Simulation summary

## trigonal Mg4STe3 (P3m1, no. 156), Bi_Te (site 2 of 3), substituted fraction x = 1/12
HSE06 results
remark: doubtful: the cells may be in different spin or electronic states, so their differences needn't come from the stated change
calculated widest DOS gap near the Fermi level EF: 1.444 eV
total magnetic moment per cell: 0.000 Bohr magnetons
maximum local spin moment: 0.000 Bohr magnetons

## monoclinic SnGeSb2Te5 (Cm, no. 8), (010)-oriented surface, 6.2-Å-thick slab
PBE results
valence band maximum below the vacuum level: 4.5 eV

## L12 Ni3Fe, (111)-oriented surface, 4.1-Å-thick slab
vdW-DF-cx results
remark: doubtful: it includes the strain energy of another functional's geometry
E_surf: 2.9 J/m2

## rhombohedral In2CTe (R3m, no. 160), (11-20)-oriented surface, 5.9-Å-thick slab
LDA results
valence band maximum below the vacuum level: 4.9 eV

## cubic Ca2CrReO6 (Fm-3m, no. 225)
PBE results
remark: doubtful
formation energy: -2.2 eV per atom

## Co2NiSi6 (P-3m1), (11-20) surface, 3.8 Å film
PBE results
E_surf: 1.5 J/m2

## tetragonal YPtCd (I4mm, no. 107), (110)-oriented surface, 12.9-Å-thick slab
PBEsol results
E_surf: 1.0 J/m2

## tetragonal SrPd2As2 (I4/mmm, no. 139)
PBE results
formation energy: -0.8 eV per atom

## C54 titanium disilicide, neutral V_Ti, 36-atom simulation cell
PBE results
density of states within about 0.4 eV of the Fermi energy: 0.410 states/eV per atom

## zincblende aluminium arsenide, (110)-oriented surface, 8.1-Å-thick slab
PBE results
mean nearest-neighbor separation: 2.458 Å
extent of the slab's atomic coordinates along the surface normal: 6.571 Å
closest atom–atom distance: 2.448 Å

## rhombohedral Hf2Ti2C3N (R-3m, no. 166), (11-20)-oriented surface, 6.3-Å-thick slab
PBEsol results
E_surf: 3.4 J/m2

## BN (P-6m2), sheet, 1 layer
r2SCAN+rVV10 results
me*: 0.94 m0

## tetragonal MnNiAl2 (P4/mmm, no. 123), (110)-oriented surface, 9.9-Å-thick slab
PBE results
mean nearest-neighbor separation: 2.484 Å
extent of the slab's atomic coordinates along the surface normal: 8.121 Å
closest atom–atom distance: 2.421 Å

## orthorhombic WMoS4 (Pmma, no. 51)
HSE06 results
calculated energy gap: 1.3 eV
expt.: WMoS4 (alloy, P63/mmc): band gap = 1.4 eV (photoluminescence at ambient conditions)

## trigonal MoSiC2 (P3m1, no. 156), (11-20)-oriented surface, 7.7-Å-thick slab
PBEsol results
electron work function: 4.7 eV

## Cs2CdHgCl6 (Fm-3m)
PW91 results
me*: 0.19 m0

## tetragonal InLiO (P4/mmm, no. 123), (001) biaxial strain ε∥ = -1.5%, ordered-cell indexing
PBEsol results
a: 2.938 Å
cell parameter along the c axis: 4.461 Å

## monoclinic Bi2SbAs (Pm, no. 6)
PBEsol results
volume: 30 Å^3/atom

## TaVC2 (R-3m), Mo substituting for Ta, 1 in 7
r2SCAN results
substitution energy: 1.4 eV

## tetragonal SrC2 (I4/mmm), neutral H interstitial, 24-atom cell, C-rich
SevenNet-l3i5+D3(BJ) (machine-learned potential) results
ΔEf: -0.2 eV

## NaLiO8Cl2 (Amm2), (010) surface, 6.8 Å film
PBE results
mean nearest-neighbor separation: 1.576 Å
extent of the slab's atomic coordinates along the surface normal: 5.827 Å
closest atom–atom distance: 1.430 Å

## orthorhombic ScBi3O4Se2 (Amm2, no. 38)
PBEsol results
volume: 17 Å^3/atom

## stishovite (SiO2) (P42/mnm), (100) surface, 6.3 Å film
MACE-MPA-0 (machine-learned potential) results
E_surf: 1.0 J/m2
expt.: SiO2 (amorphous): mean surface energy = 0.26 J/m² (296 K, total surface energy (enthalpy), heat of solution)

## tetragonal Zr2CN (P4/mmm, no. 123), neutral V_Zr (next to 2 C and 4 N), 32-atom simulation cell
PBE results
mean outward displacement of first-shell atoms from the defect site: 0.116 Å
largest displacement of a host atom: 0.120 Å

## rhombohedral Mg2AsCl (R3m, no. 160), (11-20)-oriented surface, 10.9-Å-thick slab
LAK results
remark: doubtful: it includes the strain energy of another functional's geometry
E_surf: 0.1 J/m2

## tetragonal SnGeO4 (I41/a, no. 88), (001)-oriented surface, 5.4-Å-thick slab
PBE results
valence band maximum below the vacuum level: 7.6 eV

## orthorhombic Mn2Ru3 (Immm, no. 71), (001)-oriented surface, 6.6-Å-thick slab
PBE results
remark: not the ground state
net magnetic moment μ: 0.7 Bohr magnetons per atom

## PtNiGe2 (Pmn21), (100) surface, 7.2 Å film
PET-OMat-S (machine-learned potential) results
E_surf: 1.1 J/m2

## tetragonal TiTaRu2 (P4/mmm, no. 123)
PET-OMat-S (machine-learned potential) results
remark: without LO-TO splitting
highest Γ-point phonon frequency: 270 1/cm

## orthorhombic Zr2TaNb5N5 (Pmm2, no. 25), Sn_Nb (site 4 of 5), substituted fraction x = 1/10
r2SCAN results
substitution energy: 4.0 eV

## RuNiGe2 (Pmn21), (100) surface, 4.7 Å film
PET-OMat-S (machine-learned potential) results
E_surf: 1.4 J/m2

## orthorhombic Ga2NAs (Pmc21, no. 26)
PBEsol results
density ρ: 5.811 g/cm^3
mean nearest-neighbor separation: 2.096 Å
a: 3.575 Å
unit-cell parameter b: 6.231 Å
cell parameter along the c axis: 5.859 Å
mean separation ⟨d⟩ between gallium and its 2 closest neighbors: 2.012 Å